Computed values

Ta4NbC5 in I4/m by DFT-r2SCAN → atomic volume 11.1 Å³/atom
Hg3Sc2S6 in R-3 by r2SCAN+rVV10 → atomic volume 25.7 Å³/atom
Sc3PbB5 in P-6m2 by DFT-r2SCAN → net spin moment 0.00 μ_B/atom
Cs2Pt(TeO3)Cl2 in P-1 by DFT-HSE06 → calculated minimum vertical gap between the valence and conduction bands 3.18 eV
Sr4Mg3 in I4/mmm by DFT-r2SCAN → minimum site-exchange energy of two unlike atoms 0.41 eV
beta-K2SO4-type Tl2SeO4 by DFT-r2SCAN → self-trapped hole (STH) binding energy 0.89 eV, position of the hole polaron level relative to the valence band edge 2.07 eV
TeO3 in P21/m by DFT-HSE06 → calculated band gap 2.86 eV [measured: TeO3 (VF3-type rhombohedral (phase I, beta-TeO3), R-3c): band gap 3.25 eV (powder)]
CsGeSe2 in C2/m by r2SCAN+rVV10 → formation energy from the elements -0.84 eV/atom
Li3Mg2Be2Al3S10 in P21 by G₀W₀@r2SCAN → calculated E_g^dir (G0W0+SOC) 6.15 eV, calculated energy difference between the lowest direct and fundamental quasiparticle gaps (G₀W₀ including spin–orbit coupling) 0.02 eV
FePtGa2 in P21 by DFT-r2SCAN → theoretical density 11.36 g cm⁻³, ΔE vs. competing phases 132 meV atom⁻¹, energy of cohesion 4.35 eV/atom, D(E_F) 0.29 per eV per atom
BaLuHO2 in P4/mmm by DD-r2SCANH with spin-orbit coupling → E_g^dir − E_g (DD-r2SCANH) 0.38 eV
Ba4Fe6O12(SeO4) in I-43m, neutral O vacancy by r2SCAN+rVV10 → change in total supercell magnetisation on introducing a vacancy 0.00 μ_B
PbGd8O13 in P21/m by DFT-r2SCAN (remark: the magnetic order is undecided) → E(lowest non-FM order) − E(FM) -4 meV per magnetic atom
Ba2TiGeO6 in Pm-3m by r2SCAN+rVV10 → calculated minimum vertical gap between the valence and conduction bands 2.48 eV
Mg4NiTe4 in R3m by r2SCAN+rVV10 → net spin moment 0.00 μ_B/atom
Gd2O5 in C2/m by r2SCAN+rVV10 → formation energy from the elements -2.64 eV/atom